First-principles data

Crystal; Symmetry; Case; Functional; Atomic volume [Å³/atom]; measured
AsIn₃PSb; Cm, no. 8; -3.6% biaxial strain in the (001) plane; MACE-MPA-0 (machine-learned potential); 29.5; -
ZrTiO4; Cmmm; -1% biaxial strain in the (001) plane; rigid-ion Morse (force field); 11.5; -
NiPd; C2/m, no. 12; -; PBE; 13.3; -
HfO₈SiZr₂; I4̄, no. 82; -; PBEsol; 10.6; -
defect chalcopyrite zinc thiogallate; -; +2% biaxial strain in the (001) plane; PBEsol; 21.0; -
AlGa₂O₆Sc; Cm, no. 8; +0.75% biaxial strain in the (100) plane; PBE; 10.9; -
O₈PbRu₃; Cmmm, no. 65; -1% biaxial strain in the (001) plane; SevenNet-0 (machine-learned potential); 11.7; -
trigonal tellurium; P3₁21, no. 152; +0.5% biaxial strain in the (0001) plane; r2SCAN; 36.3; unstrained Te (P3121): volume = 34.00 Å³/atom (diffraction)